Computed values

1. NbO10Sb2Ta [Amm2, #38]: r2SCAN formation energy -2.08 eV/atom
2. Ge3S4Sn [P3m1, #156]: LDA volume 21.8 Å³/atom
3. B20 nickel monosilicide: HSE06 (remark: without LO-TO splitting) highest zone-center phonon frequency 384 cm-1; vs expt.: NiSi (Pnma): highest zone-centre phonon = 398 cm⁻¹ (film, Raman scattering at room temperature)
4. LaO4Y [P1, #1]: PBEsol bulk modulus 110 GPa
5. CaGePdSi2 [I4mm, #107]: HSE06 formation energy -0.51 eV/atom
6. Au3HgTa4Zr4 [I4mm, #107]: LDA density of states within about 0.4 eV of the Fermi level 0.848 states/eV per atom
7. BaRuGa3 [I4mm]: PBEsol+DMFT computed band gap 0.00 eV
8. Au2GeTe4Zn [I-42m, #121]: PBEsol (remark: without LO-TO splitting) highest zone-center phonon frequency 204 cm-1
9. BaS3Sr2 [Immm, #71]: MS1 formation energy -2.11 eV/atom
10. C15 Cr2Ti, (001)-plane biaxial strain: +3%, cell clamped out of plane: HSEsol computed band gap 0.00 eV
11. cadmium metastannate [R3c, #161]: GW (G0W0@HSE06) computed band gap 2.98 eV; vs expt.: CdSnO3 (Pnma): optical gap = 3.0 eV (at an unstated temperature)
12. Cl2K [I4/mmm, #139], using the RbCl2 cell parameters: HSE06 lowest optical phonon at the zone centre (negative if imaginary) 31.19 cm⁻¹